When TiTaNbCo (space group F-43m) is calculated with rSCAN, the density of states within about 0.2 eV of the Fermi level is 1.021 states/eV per atom.
We ran DFT-r2SCAN on Si (elemental silicon) (space group C2/m) ((010)-plane biaxial strain: +2.4%) and found that its electron effective mass is 0.28 electron masses. Experiment gives unstrained Si (Fd-3m) an electron mass of 0.26 mₑ (a conductivity mass).